Simulation summary

[r2SCAN meta-GGA] Ti2AlC0.75N0.25 (space group P6_3/mmc), random alloy: mean atomic volume = 14 Å³ per atom
[r2SCAN+U] LuV0.75Rh0.25O3 (space group Pnma), random alloy: mean atomic volume = 11 Å³ per atom
[r2SCAN meta-GGA] Ta0.75Mo0.25 (space group Im-3m), random alloy: mean atomic volume = 17 Å³ per atom
[r2SCAN meta-GGA] K1 O10 V4 (space group Cmcm): mean atomic volume = 13 Å³ per atom; vs lab value: volume = 13.26 Å³/atom (diffraction)
[r2SCAN meta-GGA] silica (space group C222_1): mean atomic volume = 15 Å³ per atom; vs lab value: volume = 15.08 Å³/atom (diffraction)
[r2SCAN meta-GGA] Mg0.875Cu0.125WO4 (space group P2/c), random alloy: mean atomic volume = 11 Å³ per atom
[r2SCAN meta-GGA] Fe0.733Ni0.267B (space group Cmcm), random alloy: mean atomic volume = 8 Å³ per atom
[r2SCAN+rVV10] wurtzite-stannite Ag2HgSnSe4: mean atomic volume = 28 Å³ per atom; vs lab value: volume = 27.13 Å³/atom (diffraction)